Au₃NbTe₄ (P4̄3m, cubic), -3% biaxial strain in the (110) plane; PBEsol+DMFT; calculated band gap: 0.88 eV
In₅N₂P₂As (Imm2, orthorhombic); MACE-MPA-0 (machine-learned potential) (remark: without LO-TO splitting); highest zone-center phonon: 416 cm-1
ReSeS (P2/m, monoclinic); r2SCAN+rVV10; formation energy: -0.49 eV/atom
BaScCuTe₃ (Cmcm, orthorhombic); r2SCAN; formation energy: -1.37 eV/atom
Sr2ZnCd3Ge2Si2 (C2); HISS; volume: 22.2 Å³/atom
SrB₂S₄ (Cccm, orthorhombic); PET-OMAD-S+D3(BJ) (machine-learned potential); lowest optical phonon at the zone centre (negative if imaginary): 48.83 cm⁻¹; mean lattice thermal conductivity at 300 K: 7.265 W/(m K); mean lattice thermal conductivity at 300 K with a single isotope of each element: 7.484 W/(m K)
HfNb₃O₆ (R3̄, rhombohedral); MACE-MPA-0 (machine-learned potential); bulk modulus: 132 GPa
Nb₃W₅ (I4̄m2, tetragonal); PBEsol; elastic constant C33: 455.8 GPa; elastic constant C44: 99.53 GPa; Poisson's ratio (Hill average): 0.316; longitudinal speed of sound in a polycrystal: 5.243 km/s; transverse speed of sound in a polycrystal: 2.721 km/s; elastic Debye temperature: 358.1 K
CdHg4S2Se3 (R3m); PET-OMAD-S (machine-learned potential) (remark: without LO-TO splitting); highest zone-center phonon: 257 cm-1
Ta₃WCo₂ (Fmm2, orthorhombic), +0.75% biaxial strain in the (001) plane; EAM (force field); lowest optical phonon at the zone centre (negative if imaginary): 79.80 cm⁻¹
hexagonal MoP, +2.4% uniaxial strain along [1-100]; PET-MAD-S 1.6 (machine-learned potential); volume: 14.6 Å³/atom [experimental value: unstrained MoP (P-6m2): volume = 14.35 Å³/atom (diffraction)]
Sr₂NaLaIr (P4/mmm, tetragonal); r2SCAN-L; density of states within about 0.2 eV of the Fermi level: 0.627 states/eV per atom
monoclinic Ag₂CO₃, at 10 GPa; MACE-MPA-0 (machine-learned potential); lowest optical phonon at the zone centre (negative if imaginary): 21.83 cm⁻¹
SnZn₄Se₅ (Imm2, orthorhombic), +0.5% biaxial strain in the (001) plane; PBEsol (remark: doubtful); mean electronic relative permittivity: 8.684; long-wavelength refractive index (mean over directions): 2.947
Ca2Bi2O7 (P-1); PBEsol+U; electron effective mass: 0.29 m_e
Mg₂CdHgSe₄ (I4̄, tetragonal); rev-vdW-DF2; volume: 28.0 Å³/atom
Bi₃AsTe₆ (R3m, rhombohedral); MACE-MPA-0+D3(BJ) (machine-learned potential); volume: 31.9 Å³/atom
Zn₄Si (I4/m, tetragonal); HSE06; lowest optical phonon at the zone centre (negative if imaginary): 97.40 cm⁻¹
KLuTe₂ (R3̄m, rhombohedral); r2SCAN; static dielectric constant: 11.7
SiC (P4₂/mnm, tetragonal); GW (G0W0 from HSE06); calculated smallest direct gap: 4.141 eV [experimental value: SiC (cubic, F-43m): smallest direct gap = 6.0 eV (300 K)]
Ca₂FeO₃ (P3̄m1, trigonal); PBEsol+DMFT; largest lasting moment of a d shell in the paramagnet: 3.874 μB; largest instantaneous moment of a d shell: 3.893 μB
YScZnAg (P4mm, tetragonal); PBEsol (remark: doubtful); resistivity from phonons at 300 K (in the basal plane): 48.23 μΩ cm; electron-phonon coupling constant λ: 0.457; electrons' mean free path at 300 K: 3.043 nm
RbCs₂TeF (P4/mmm, tetragonal); SevenNet-0 (machine-learned potential); volume: 39.3 Å³/atom
Cd₃Zn₂STe₄ (Cm, monoclinic), -3.6% biaxial strain in the (010) plane, other dimensions held; PET-MAD-S 1.6 (machine-learned potential); lowest optical phonon at the zone centre (negative if imaginary): 24.02 cm⁻¹